First-principles data

Hf2Zr2CN3 (P-6m2) / DFT-PBE / DOS within ~0.2 eV of EF 0.246 states/eV per atom
FePtNi (P3m1), +2% biaxial strain in the (0001) plane, other dimensions held / PW91 / DOS within ~0.2 eV of EF 0.993 states/eV per atom / Fermi-surface average of vF 3.578 10⁵ m/s / spin polarisation near the Fermi level -61.00 % / maximum site-projected spin moment 2.857 μ_B / energy difference ΔE with respect to the unstrained lattice 14.64 meV/atom / average in-plane stress (σxx + σyy)/2 (tensile > 0) 8.580 GPa
L10 NiFe, uniaxially strained by +0.75% along [001] / DFT-r2SCAN / DOS within ~0.2 eV of EF 0.616 states/eV per atom / Fermi-surface average of vF 4.995 10⁵ m/s / spin polarisation near the Fermi level -51.95 % / maximum site-projected spin moment 2.936 μ_B [experimental value: unstrained NiFe (alloy, Fm-3m): ordered moment = 2.6 μB (for Fe, neutron diffuse scattering)]
Cd1 Hg1 Te2 (P4/mmm), uniaxially strained by +1.5% along [001] / DFT-r2SCAN / DOS within ~0.2 eV of EF 0.423 states/eV per atom